Computed values

Calculations on In4ISe2S (#8) with MACE-MPA-0 (machine-learned potential) (remark: without LO-TO splitting) yield a top optical phonon of 268 cm⁻¹.

In experiments on unstrained BaTiO3 (Amm2), the highest zone-centre phonon is 532 cm⁻¹ (Raman scattering). With DFT-PBEsol, we obtain for orthorhombic BaTiO3 ((010) biaxial strain, ε = -0.75%) (remark: without LO-TO splitting) a top optical phonon of 507 cm⁻¹.

With MACE-MPA-0+D3(BJ) (machine-learned potential), we obtain for Pb2LaTaO6 (R-3) (remark: without LO-TO splitting) a top optical phonon of 731 cm⁻¹.

With DFT-PBE, we obtain for LiFe2ZnAs2 (P4mm) (-1% uniaxial strain along [001]) (remark: without LO-TO splitting) a top optical phonon of 409 cm⁻¹.

With SevenNet-0 (machine-learned potential), we obtain for 3R-CuRhO2 (remark: without LO-TO splitting) a top optical phonon of 587 cm⁻¹.

Calculations on B2NP (#160) (+2.4% strain applied along the [0001] axis) with PET-MAD-S 1.6 (machine-learned potential) (remark: without LO-TO splitting) yield a top optical phonon of 965 cm⁻¹.

Experimentally, unstrained ZrO2 (monoclinic, P21/c) has a highest zone-centre phonon of 757 cm⁻¹ (highest Raman-active mode, Raman spectroscopy). Calculations on polar orthorhombic ZrO2 ((001) biaxial strain, ε = -1.5%) with DFT-PBEsol (remark: without LO-TO splitting) yield a top optical phonon of 733 cm⁻¹.

Calculations on α-rhombohedral B (-0.75% strain applied along the [1-100] axis) with CHGNet 0.3.0 (machine-learned potential) (remark: without LO-TO splitting) yield a top optical phonon of 1009 cm⁻¹.

Calculations on AgW (#221) with EAM (force field) (remark: without LO-TO splitting) yield a top optical phonon of 193 cm⁻¹.

As measured, MgGa2O4 (alloy, Fd-3m) has a highest zone-centre phonon of 744 cm⁻¹ (Raman). Calculations on MgGa2O4 (#139) with SevenNet-l3i5 (machine-learned potential) (remark: without LO-TO splitting) yield a top optical phonon of 826 cm⁻¹.

In the lab, unstrained NaO4I (I41/a) shows a highest zone-centre phonon of 847.3 cm⁻¹ (powder, 293 K, Raman). Calculations on scheelite-type NaO4I ((001) biaxial strain, ε = -1.5%) with DFT-PBE (remark: without LO-TO splitting) yield a top optical phonon of 801 cm⁻¹.

With DFT-PBE, we obtain for LaRuSi (#129) (remark: without LO-TO splitting) a top optical phonon of 347 cm⁻¹.

Calculations on a sheet of PbO with DFT-PBEsol (remark: without LO-TO splitting) yield a top optical phonon of 516 cm⁻¹.

With PET-OMAD-S (machine-learned potential), we obtain for BaAlSi (#187) ((0001) biaxial strain, ε = -0.5%) (remark: without LO-TO splitting) a top optical phonon of 413 cm⁻¹.

With GFN1-xTB (tight binding), we obtain for Al4As3Sb (#160) (remark: without LO-TO splitting) a top optical phonon of 404 cm⁻¹.

With PET-MAD-S 1.6 (machine-learned potential), we obtain for a sheet of AsCl3 (remark: without LO-TO splitting) a top optical phonon of 322 cm⁻¹.

Calculations on Cu3Au-type Pd3Sn (-0.5% strain applied along the [111] axis) with MACE-MPA-0+D3(BJ) (machine-learned potential) (remark: without LO-TO splitting) yield a top optical phonon of 212 cm⁻¹.

With PET-OMAD-S (machine-learned potential), we obtain for a free-standing 2D crystal of SnSSe (at the lattice parameters of WSSe) (remark: without LO-TO splitting) a top optical phonon of 343 cm⁻¹.

Calculations on MnZnC2O6 (#148) with MACE-MPA-0 (machine-learned potential) (remark: without LO-TO splitting) yield a top optical phonon of 1354 cm⁻¹.

With SevenNet-0 (machine-learned potential), we obtain for RuCoAl2 (#123) (remark: without LO-TO splitting) a top optical phonon of 359 cm⁻¹.

As measured, Si3N4 (P63/m) has a highest zone-centre phonon of 1047 cm⁻¹ (Raman). With PET-OMat-S (machine-learned potential), we obtain for β-Si3N4 (P63/m) (remark: without LO-TO splitting) a top optical phonon of 1028 cm⁻¹.

Calculations on BaPbAl4Te8 (#89) with SevenNet-l3i5 (machine-learned potential) (remark: without LO-TO splitting) yield a top optical phonon of 350 cm⁻¹.

Calculations on TaNbVSi6 (P2) with PET-OMat-S (machine-learned potential) (remark: without LO-TO splitting) yield a top optical phonon of 417 cm⁻¹.

With MACE-MPA-0 (machine-learned potential), we obtain for MgSrO4 (#97) (remark: without LO-TO splitting) a top optical phonon of 791 cm⁻¹.